hexagonal Ba4 Cl2 Ge3 S9 (#173) / vdW-DF3-opt2 / V/N: 28 Å3/atom; vs observed: volume = 27.96 Å³/atom (293 K, diffraction)
Ag2MoI4O14 (C2/c) / r2SCAN+rVV10 / V/N: 14 Å3/atom; vs observed: volume = 14.80 Å³/atom (293 K, diffraction)
Fe2GeO4 (Fd-3m) / LAK / V/N: 11 Å3/atom; vs observed: volume = 10.63 Å³/atom (diffraction)
xenotime TmPO<sub>4</sub> / DFT-LDA / V/N: 11 Å3/atom; vs observed: volume = 11.62 Å³/atom (diffraction)
L12 ZrRh<sub>3</sub> / DFT (PBEsol) / V/N: 15 Å3/atom; vs observed: volume = 15.14 Å³/atom (diffraction)
Ba3NiSb2O9 (P63mc) / r2SCAN meta-GGA / V/N: 14 Å3/atom; vs observed: volume = 14.15 Å³/atom (diffraction)
2H-WSe<sub>2</sub> / OFR2 / V/N: 21 Å3/atom; vs observed: volume = 20.26 Å³/atom (diffraction)
monoclinic Na<sub>3</sub>AlF<sub>6</sub> / BLYP / V/N: 12 Å3/atom; vs observed: volume = 11.72 Å³/atom (diffraction)
orthorhombic cesium mercury selenide (Cs<sub>2</sub>HgSe<sub>2</sub>) (#55) / RPBE / V/N: 50 Å3/atom; vs observed: volume = 39.83 Å³/atom (100 K, diffraction)
MgB4 (Pnma) / r2SCAN meta-GGA / V/N: 9 Å3/atom; vs observed: volume = 9.04 Å³/atom (diffraction)
trigonal Br9 Cs3 Sb2 (#164) / revPBE / V/N: 46 Å3/atom; vs observed: volume = 37.80 Å³/atom (diffraction)
MoF5 (C2/m) / rev-vdW-DF2 / V/N: 15 Å3/atom; vs observed: volume = 14.65 Å³/atom (diffraction)
alpha-KHF2 (I4/mcm) / LAK / V/N: 13 Å3/atom; vs observed: volume = 13.68 Å³/atom (diffraction)
CsBa2SnS4Cl (P21/c) / HSEsol / V/N: 30 Å3/atom; vs observed: volume = 30.44 Å³/atom (153 K, diffraction)
monoclinic indium chloride (InCl<sub>3</sub>) (#12) / DFT (PBEsol) / V/N: 29 Å3/atom
orthorhombic B4 O7 Pb1 (#31) / PBE+D3 / V/N: 9 Å3/atom; vs observed: volume = 8.58 Å³/atom (293 K, diffraction)
orthorhombic thorium sulfide (Th<sub>2</sub>S<sub>3</sub>) (#62) / DFT-LDA / V/N: 22 Å3/atom; vs observed: volume = 23.61 Å³/atom (diffraction)
Zr2SnC MAX phase (P63/mmc) / HSEsol / V/N: 17 Å3/atom
orthorhombic Fe1 O3 Si1 (#61) / r2SCAN+D3 (remark: D3 may have made this false) / V/N: 11 Å3/atom; vs observed: volume = 10.94 Å³/atom (297 K, diffraction)
monoclinic Ge1 In2 Li2 Se6 (#9) / DFT-LDA / V/N: 24 Å3/atom; vs observed: volume = 25.68 Å³/atom (296 K, diffraction)
rock salt EuTe / r2SCAN meta-GGA / V/N: 35 Å3/atom; vs observed: volume = 35.68 Å³/atom (diffraction)
AlB2-type MgB2 (P6/mmm) / AM05 / V/N: 9 Å3/atom; vs observed: volume = 9.68 Å³/atom (diffraction)
monoclinic As1 K3 S11 Ta2 (#9) / r2SCAN+D3 / V/N: 24 Å3/atom; vs observed: volume = 24.22 Å³/atom (100 K, diffraction)
orthorhombic rubidium copper chloride (Rb<sub>2</sub>CuCl<sub>4</sub>) (#64) / r2SCAN+D3 / V/N: 28 Å3/atom; vs observed: volume = 28.70 Å³/atom (diffraction)
tetragonal cesium silver telluride (CsAg<sub>5</sub>Te<sub>3</sub>) (#136) / DFT (PBE) / V/N: 29 Å3/atom; vs observed: volume = 27.51 Å³/atom (diffraction)
hcp Co / HSE06+D3 / V/N: 11 Å3/atom; vs observed: volume = 11.08 Å³/atom (diffraction)
orthorhombic Sb<sub>2</sub>Se<sub>3</sub> (#62) / PET-MAD (a learned potential that was trained on r2SCAN), at its own relaxed structure and not DFT's / V/N: 30 Å3/atom; vs observed: volume = 26.92 Å³/atom (diffraction)
Bi2I4O13 (P212121) / BEEF-vdW / V/N: 17 Å3/atom; vs observed: volume = 15.62 Å³/atom (163 K, diffraction)
γ'-MoC / vdW-DF-cx / V/N: 10 Å3/atom
tetragonal intermetallic Zr<sub>2</sub>Ag (#139) / r2SCANh / V/N: 21 Å3/atom; vs observed: volume = 21.08 Å³/atom (diffraction)
BaCrO4 (Pnma) / PBE+D3 / V/N: 16 Å3/atom; vs observed: volume = 15.38 Å³/atom (diffraction)
inyoite (CaB<sub>3</sub>O<sub>3</sub>(OH)<sub>5</sub>·4H<sub>2</sub>O) / r2SCAN+rVV10 / V/N: 8 Å3/atom